La₃CSb (space group P6₃/mmc) by DFT-PBEsol -> average volume per atom 25.9 Å3/atom
Ti₄MnCo (space group P2/m) by MACE-MPA-0 (machine-learned potential) -> average volume per atom 14.3 Å3/atom
Ti₂Ta₂Pt₄Al₅Cu₃ (space group Fmm2) by PET-OMat-S (machine-learned potential) -> average volume per atom 15.1 Å3/atom
RhTeS₂ (space group R3̄m) by DFT-r2SCAN -> average volume per atom 21.2 Å3/atom
1T-niobium(IV) telluride by rev-vdW-DF2 -> average volume per atom 26.5 Å3/atom; vs lab value: NbTe2 (C2/m): volume = 26.20 Å³/atom (diffraction)
K₂LiAgSe₂ (space group P4̄m2) by DFT-r2SCAN -> average volume per atom 25.4 Å3/atom
UPdIn (space group P6̄2m) by MACE-MPA-0 (machine-learned potential) -> average volume per atom 21.9 Å3/atom
Cu₂BiO₃ (space group P2₁/c) by SevenNet-0 (machine-learned potential) -> average volume per atom 13.9 Å3/atom
La₄Cs₄Se₃STe₄ (space group R3m) by DFT-r2SCAN -> average volume per atom 39.5 Å3/atom
Sr₅Sb₄O₁₅ (space group P3̄m1) by DFT-HSE06 -> average volume per atom 13.3 Å3/atom
Y3PbGeSi2 (space group P-1) by PET-OMAD-S (machine-learned potential) -> average volume per atom 22.3 Å3/atom
Mn₃Al₃SiGe₂ (space group Fmm2) by DFT-PBEsol -> average volume per atom 12.5 Å3/atom
Y3Ge2 (space group P4/mbm) by SevenNet-l3i5 (machine-learned potential) -> average volume per atom 24.7 Å3/atom
PbTe₃ (space group P4/mmm) by DFT-r2SCAN -> average volume per atom 33.7 Å3/atom
Sn₄Si₃C (space group Cm) by SevenNet-l3i5 (machine-learned potential) -> average volume per atom 25.1 Å3/atom
InAlP2 (space group I-42d) by N12 -> average volume per atom 22.1 Å3/atom
TaNb2Mo5 (space group I4/mmm) by r2SCAN+SOC -> average volume per atom 16.4 Å3/atom
Sc₄SiPS₂ (space group I4̄m2) by DFT-PBEsol -> average volume per atom 18.0 Å3/atom
Hf2TeSe (space group Pc) by PET-OMat-S (machine-learned potential) -> average volume per atom 21.7 Å3/atom
Ag₆AsPSe₈ (space group Pm) by PET-MAD-S 1.6 (machine-learned potential) -> average volume per atom 24.7 Å3/atom
Li₁₂Ta₃BiO₁₆ (space group R3m) by DFT-PBEsol -> average volume per atom 9.5 Å3/atom
CdZn3SeS2Te (space group Imm2) by DFT-HSE06 -> average volume per atom 24.2 Å3/atom
Ti₅TaCo₆ (space group Cmmm) by EAM (force field) -> average volume per atom 14.2 Å3/atom
Ga₂Al₃AsSb₄ (space group Cm) by DFT-PBEsol -> average volume per atom 27.6 Å3/atom